First-principles data

Al2 Mg1 Se4 (#121) / EV93 / mean electronic dielectric constant ε_∞: 5.067 / mean long-wavelength refractive index: 2.251 / birefringence (n_e − n_o): -0.087
CrB-type TaB / DFT (r2SCAN) / cell volume per atom: 11.2 Å³ per atom; vs expt.: volume 11.21 Å³/atom (diffraction)
Al1 In3 N1 P3 (#25) / DFT (r2SCAN) / cell volume per atom: 21.1 Å³ per atom
MgCdSc8Zr2 (I4/mmm), +0.8% biaxial strain in the (110) plane / hybrid DFT (HSE06) / computed band gap: 0.00 eV